formula, symmetry, functional, computed E_gap [eV], expt.
LaCo₂Al₉, P6/mmm, r2SCAN, 0.00, -
K2MgRuH6, Fm-3m, HSE06, 2.15, -
SiO₂, C2/m, r2SCAN, 6.55, SiO2 (phase not stated): band gap = 9.0 eV (indirect)
cubic NaTaO₃, Pm3̄m, HSE06, 3.76, "NaTaO3 (perovskite, Pnma): band gap = 4.0 eV (powder, diffuse reflectance)"